DFT results

| Formula | Symmetry | System | experiment | Theory | Remark | Result |
|---|---|---|---|---|---|---|
| Pt3PdSi4 | Pm | -2.4% biaxial strain in the (001) plane, other dimensions held | - | GGA-PBE | - | computed band gap 0.0 eV |
| cesium chloride (CsCl) | F4̄3m | - | CsCl (CsCl type, Pm-3m): density 3.988 g/cm³ | GGA-PBEsol | - | density 2.498 g/cm³; mean distance to the nearest neighbour 3.313 Å; lattice constant a 7.650 Å; shortest distance from Cs to another atom 3.313 Å |
| ordered Ga₀.₈Al₀.₂P₀.₄As₀.₆ | R3m | -1% biaxial strain in the (0001) plane | - | GFN1-xTB (tight binding) | - | energy relative to the unstrained cell 1.957 meV/atom; mean in-plane stress, positive in tension -1.399 GPa |
| cubic BaTiO3 | Pm-3m | -2.4% biaxial strain in the (001) plane | - | PET-MAD-S 1.6 (machine-learned potential) | - | lowest optical phonon at the zone centre (negative if imaginary) -245.9 cm⁻¹ |
| BaSrFeBiO₆ | F4̄3m | - | - | HSE03 | not the ground state | net magnetic moment 0.3 μB/atom |
| zinc-blende boron phosphide | - | +0.8% biaxial strain in the (001) plane | BP (F-43m): smallest direct gap 4.25 eV (film, photo- and electroreflectance) | GW (G0W0 from PBE) | - | computed smallest direct gap 4.133 eV |
| BiSbO4 | I41/a | at 7.5 GPa | BiSbO4 (C2/c) at ambient pressure: volume 12.86 Å³/atom (293 K, diffraction) | GGA-PBE | - | volume 13 Å³/atom |
| hexagonal tungsten(VI) oxide | P6/mmm | - | WO3 (P21/c): bulk modulus 27 GPa | GGA-PBE | - | bulk modulus 177 GPa |
| AgCu₂Sb | P3m1 | - | - | GGA-PBE | - | volume 18 Å³/atom |
| yttrium chloride (YCl₃) | R3̄ | at 1 GPa | YCl3 (C2/m) at ambient pressure: volume 31.05 Å³/atom (diffraction) | optB88-vdW | - | volume 28 Å³/atom |
| Fe3Pt2Ni3 | P4mm | -1.5% uniaxial strain along [110] | - | GGA-PBEsol | - | density of states within about 0.2 eV of the Fermi level 0.885 states/eV per atom; spin polarisation near the Fermi level -41.62 %; largest spin moment on one atom 2.829 μB; energy relative to the unstrained cell 2.714 meV/atom; uniaxial stress, positive in tension -4.769 GPa |
| HfZr | P-6m2 | - | - | GGA-PBEsol | - | formation energy 0.0 eV/atom |
| SeS2 | C2 | C2 order with 33% unlike pairs | - | PET-OMAD-S+D3(BJ) (machine-learned potential) | doubtful: it relaxed to a cell whose proportions differ from the given one's by over 8% | volume 21 Å³/atom |
| ZnB₂CSi | Pmn2₁ | - | - | GGA-PBEsol | - | lattice constant a 2.878 Å; lattice constant b 10.87 Å; lattice constant c 3.955 Å; density 3.411 g/cm³; mean distance to the nearest neighbour 1.839 Å; shortest distance from B to its first shell of neighbours 1.577 Å |
| Mg₃FeAl₉As₅ | P6̄2m | - | - | GGA-PBE | - | computed gap between filled and empty bands at the mesh's k-points, which can be wider than the band gap (0 if under 0.1 eV) 0.00 eV |
| hexagonal boron nitride | - | -2% biaxial strain in the (0001) plane | - | rev-vdW-DF2 | - | energy relative to the unstrained cell 25.62 meV/atom; mean in-plane stress, positive in tension -23.77 GPa |